DFT results

CeRu2Si2 in I4/mmm, -3% uniaxial strain along [100], other dimensions held by PET-OMat-S (machine-learned potential) -> elastic strain energy 11.09 meV per atom, σ_uniaxial (tensile > 0) -6.985 GPa
Mn6IrPt in P-6m2, No. 187, +0.5% biaxial strain in the (0001) plane by PET-OMat-S (machine-learned potential) -> elastic strain energy 0.681 meV per atom, mean biaxial stress (tension positive) 1.836 GPa
alpha-quartz SiO2 in P3_121, No. 152 by BKS (force field) -> atomic volume 12.7 Å³/atom [experiment: volume 12.62 Å³/atom (diffraction)]
TiAl in P-6m2 by AM05 (remark: without LO-TO splitting) -> highest Γ-point phonon frequency 351 cm⁻¹
ordered ScGa0.5Al0.5S3 in R3, No. 146, -1% uniaxial strain along [0001] by B3LYP -> calculated smallest valence-to-conduction band gap at the same k-point 3.245 eV
ordered Hg0.8Zn0.2Te in I-4m2, No. 119, +2.25% biaxial strain in the (110) plane by PBE -> elastic strain energy 3.921 meV per atom, mean biaxial stress (tension positive) 0.800 GPa
YNi3 in Pm-3m, No. 221 by PET-OMat-S (machine-learned potential) -> E_f -0.23 eV per atom
WReO6 in Fm-3m, No. 225 by PBE -> atomic volume 13.9 Å³/atom
RhCuAl2 in P4/mmm, No. 123 by PBE -> cell parameter a 2.994 Å, cell parameter along the c axis 6.013 Å, density ρ 6.792 g/cm3, average nearest-neighbor distance 2.596 Å
LaYAl2O6 in I-42m, No. 121 by PBE -> orientationally averaged effective hole mass (harmonic average) 1.065 m₀
MgCd2S3 in P63mc, at 3 GPa by r2SCAN -> cell parameter a 4.054 Å, cell parameter along the c axis 19.75 Å, density ρ 4.080 g/cm3, average nearest-neighbor distance 2.460 Å, d_min(S–first shell) 2.411 Å, maximum first-shell bond length around sulfur 2.515 Å
Al2NCl, two-dimensional crystal by PBEsol+D3(BJ) -> electron effective mass m* 0.68 m₀